Computed values

formula	symmetry	system	experimental value	functional	result
CH7Ga3O	P-1	-3.6% biaxial strain in the (010) plane	-	HSE06+D3(BJ)	theoretical minimum direct energy gap 3.733 eV; hole effective mass (harmonic mean over directions) 0.971 m_e
Ag3NO3Se	No. 161	uniaxial ε_[1-100] = +1.5%, ε_⊥ = 0	-	M06-SX	theoretical minimum direct energy gap 2.370 eV
AgSc3As2Te2	P-4m2	on the lattice of AgIn3As2Te2	-	HSE	theoretical minimum direct energy gap 1.721 eV
SbB3N4	Cm	on the lattice of AlB3N4	-	HSE	theoretical minimum direct energy gap 1.649 eV; hole effective mass (harmonic mean over directions) 0.920 m_e
Ti2BaO5	No. 62	-	-	evGW@r2SCAN	theoretical minimum direct energy gap 5.779 eV
PbGe3O8	No. 12	uniaxial ε_[010] = +1.6%, ε_⊥ = 0	-	r²SCAN	theoretical minimum direct energy gap 0.720 eV
C6H13ClN2	No. 36	under an applied pressure of 3 GPa	-	LDA	theoretical minimum direct energy gap 4.470 eV
tetragonal NbKO3	-	shear strain of +1.8% between the [110] and [001] directions	-	r2SCAN0	theoretical minimum direct energy gap 5.430 eV
TiMgO3	No. 99	-	TiMgO3 (R-3): band gap = 3.7 eV (298 K)	HSE	theoretical minimum direct energy gap 4.979 eV
ZnBa3Se4	No. 167	+1.6% [0001] uniaxial strain	-	GW (G₀W₀@HSE06)	theoretical minimum direct energy gap 3.155 eV; median photon energy of the optical transitions 6.935 eV
oxide argyrodite Li6PO5Br	-	-	-	rSCAN	theoretical minimum direct energy gap 6.105 eV
C6H7NO3	No. 11	-	-	HISS	theoretical minimum direct energy gap 5.181 eV
AlOBr	No. 59	-	-	r2SCAN+D3(BJ)	theoretical minimum direct energy gap 5.368 eV
stannite SnCdCu2S4	No. 121	uniaxial ε_[110] = +1%, ε_⊥ = 0	unstrained SnCdCu2S4 (tetragonal, I-42m): band gap = 1.38 eV	SCAN	theoretical minimum direct energy gap 0.262 eV
ordered Sn0.75Ge0.25O2	No. 47	-	-	HSE06@PBE	theoretical minimum direct energy gap 2.610 eV
ZrPbO3	No. 148	+1.5% [0001] uniaxial strain	-	r²SCAN	theoretical minimum direct energy gap 4.051 eV
BiAlPt2ZrHf	No. 82	-1% [001] uniaxial strain	-	r²SCAN	theoretical minimum direct energy gap 1.005 eV
MgZn3SeTe3	R3m	on the lattice of MgCd3SeTe3	-	HSE	theoretical minimum direct energy gap 1.685 eV
SnPb4Se3Te2	No. 107	-	-	r²SCAN	theoretical minimum direct energy gap 0.586 eV
coesite (SiO2)	-	+1.6% equibiaxial strain in (010), other strain components zero	unstrained SiO2 (P42/mnm): optical gap = 8.75 eV (single crystal, 290 K, optical absorption threshold)	HSE	theoretical minimum direct energy gap 7.577 eV; ΔE vs. the undeformed cell 5.057 meV/atom; direction-averaged in-plane stress σ_ip (positive for tension) 4.683 GPa
MgCdHfO4	Imma	-	-	evGW@r2SCAN	theoretical minimum direct energy gap 4.954 eV
AlGa5P2Sb4	No. 5	-	-	LAK	theoretical minimum direct energy gap 1.236 eV
Ge2H4O2SSe	No. 7	-	-	GGA-PBEsol	theoretical minimum direct energy gap 2.497 eV
SnCs2O2	No. 2	-	-	TPSS	theoretical minimum direct energy gap 1.642 eV
Ge2PN3	No. 4	-	-	M11-L	theoretical minimum direct energy gap 1.471 eV
Al4Ga2P3Sb3	No. 115	-	-	r²SCAN	theoretical minimum direct energy gap 0.796 eV
C8H8N2S2	C2/c	at 3 GPa	-	TASK	theoretical minimum direct energy gap 1.641 eV
MgIn2HfN4	P2/m	-	-	HSE	theoretical minimum direct energy gap 3.160 eV; hole effective mass (harmonic mean over directions) 0.463 m_e; median photon energy of the optical transitions 7.027 eV
C2Cl4N3P	No. 63	-3% [001] uniaxial strain	-	DD-r2SCANH	theoretical minimum direct energy gap 6.884 eV
Mg2HgS2Te	Imm2	-	-	HSE	theoretical minimum direct energy gap 1.904 eV
C20Br14N4	No. 2	under an applied pressure of 3 GPa	-	HSE06+D3	theoretical minimum direct energy gap 1.938 eV
CuAg2FrSe2	No. 12	-	-	r²SCAN	theoretical minimum direct energy gap 2.164 eV